Relaxed structures from a DFT study of AlP (F-43m) with Si on 6.25% of the P sites (1.5×10²¹ cm⁻³); periodic array of neutral dopants, at the undoped r2SCAN lattice

They can include metastable forms, forms that only their symmetry keeps from distorting, and reference structures, such as a clean host or a free molecule. Many lattices were held, and may come from another functional.

A doped cell (Al16SiP15), relaxed in r2SCAN on the undoped crystal's lattice:
{"group": "I-43m", "cell": {"a": 10.957}, "sites": [["Al", "8c", 0.1273, 0.1273, 0.8727], ["Al", "24g", 0.1243, 0.1243, 0.3747], ["P", "6b", 0, 0, 0.5], ["P", "24g", 0, 0.2513, 0.2513], ["Si", "2a", 0, 0, 0]]}
